DFT results

PET-OMAD-S (machine-learned potential) predicts that Zr$_6$GaAl$_5$ (C2/m) has an energy of formation of -0.48 eV per atom.

PET-OMat-S (machine-learned potential) predicts that PbP (Fm-3m) (external pressure of 4 GPa) has a bulk modulus of 78 GPa.

PBE predicts that FeAuB$_8$ (C2/m) (remark: doubtful) has a computed band gap of 0.00 eV.

LDA predicts that Ge$_2$SbAuTe$_5$ (P3m1) ((0001)-plane biaxial strain: -1%) has a computed band gap of 0.00 eV.

PBE predicts that TaNb2N3 (C2/m) has a lattice constant a of 5.451 Å, a lattice constant b of 9.309 Å, a lattice constant c of 5.409 Å, a density of 10.45 g/cm³, a mean distance to the nearest neighbour of 2.184 Å and a β of the conventional cell of 108.8 °.

LDA predicts that Sc$_3$AlO$_6$ (R3) has a computed band gap of 4.22 eV.

In experiments on CuGaO2 (phase not stated) at ambient pressure, the optical gap is 3.6 eV (direct absorption edge, at F and L points). PBEsol+U predicts that CuGaO$_2$ (Cmc2$_1$) (external pressure of 10 GPa) (remark: doubtful: so small a gap may close between the k-points) has a computed band gap of 0.09 eV.

r²SCAN0 predicts that gamma-Ge$_3$N$_4$ (Fd-3m) ((001)-plane biaxial strain: +0.75%) has a computed band gap of 4.30 eV.

In experiments on LiCl (Fm-3m), the volume is 17.00 Å³/atom (diffraction). CHGNet 0.3.0+D3(BJ) (machine-learned potential) gives B1 LiCl a volume of 16.0 Å³ per atom.

Measurements on VC (Fm-3m) find a volume of 9.14 Å³/atom (diffraction). r2SCAN gives B1 VC a volume of 8.9 Å³ per atom.

LDA predicts that Hf$_2$CN (C2) ((001) biaxial strain, ε$_∥$ = +2.25%, ε$_⊥$ = 0) has a density of states within about 0.4 eV of the Fermi level of 0.245 states/eV per atom.

PBEsol gives PtSeTe (P3m1) (uniaxial [11-20] strain of -1.2%) a lattice constant a of 3.915 Å, a lattice constant c of 4.962 Å, a density of 10.21 g/cm³, a mean distance to the nearest neighbour of 2.592 Å, a shortest distance from Te to its first shell of neighbours of 2.641 Å and a longest distance from Te to its first shell of neighbours of 2.648 Å.

r2SCAN gives Sr$_2$PbNbO$_6$ (P4/mmm) a volume of 14.7 Å³ per atom.

PBE0@PBE gives ZrGeSi$_2$O$_8$ (P2/m) ((100)-plane biaxial strain: -2%) a computed smallest direct gap of 4.107 eV.

LDA predicts that CdZnSSe (P3m1) (-2.4% uniaxial strain along [0001]) has an energy relative to the unstrained cell of 4.160 meV/atom and a uniaxial stress, positive in tension of -2.364 GPa.

As measured, MnFe2Al (Fm-3m) has a saturation moment per atom of 0.295 μB (spontaneous magnetisation). HSEsol predicts that MnFe2Al (I4/mmm) has a net moment of 0.00 μB per atom.

optB88-vdW gives Pt$_3$SSe$_5$ (P3m1) ((0001)-plane biaxial strain: +2%) a density of states within about 0.2 eV of the Fermi level of 0.208 states/eV per atom.

HSE06@PBE gives HfZrSn$_2$Se$_8$ (C2) ((010)-plane biaxial strain: -2%) (remark: doubtful: the step to a band edge, which was taken from another method's bands, may not hold here) a computed smallest direct gap of 1.674 eV.

r²SCAN+SOC gives Ta$_7$NbC$_2$N$_2$ (Pm) a computed band gap of 0.00 eV.

PET-OMat-S (machine-learned potential) gives RuCo2NiSi8 (Cmmm) (-2% biaxial strain in the (001) plane) a volume of 13.4 Å³ per atom.

PBEsol gives ZnHgSSe (R3m) (+2% uniaxial strain along [11-20]) a lattice constant a of 4.064 Å, a lattice constant c of 19.87 Å, a density of 6.516 g/cm³, a mean distance to the nearest neighbour of 2.406 Å, a shortest distance from Zn to its first shell of neighbours of 2.308 Å and a longest distance from Zn to its first shell of neighbours of 2.486 Å.

PBEsol predicts that In2Al3As4Sb (R3m) (-0.8% uniaxial strain along [11-20]) has a lattice constant a of 4.202 Å, a lattice constant c of 51.46 Å, a density of 4.660 g/cm³, a mean distance to the nearest neighbour of 2.506 Å, a shortest distance from Al to its first shell of neighbours of 2.449 Å and a longest distance from Al to its first shell of neighbours of 2.614 Å.

MACE-MPA-0+D3(BJ) (machine-learned potential) predicts that InGa$_2$AsSb$_2$ (Cm) (uniaxial [100] strain of +0.8%) has a volume of 28.7 Å³ per atom.

r2SCAN gives Nb$_2$CSi (Pmmn) (external pressure of 12 GPa) a longest distance from C to its first shell of neighbours of 2.356 Å and a change in volume of -5.508 %.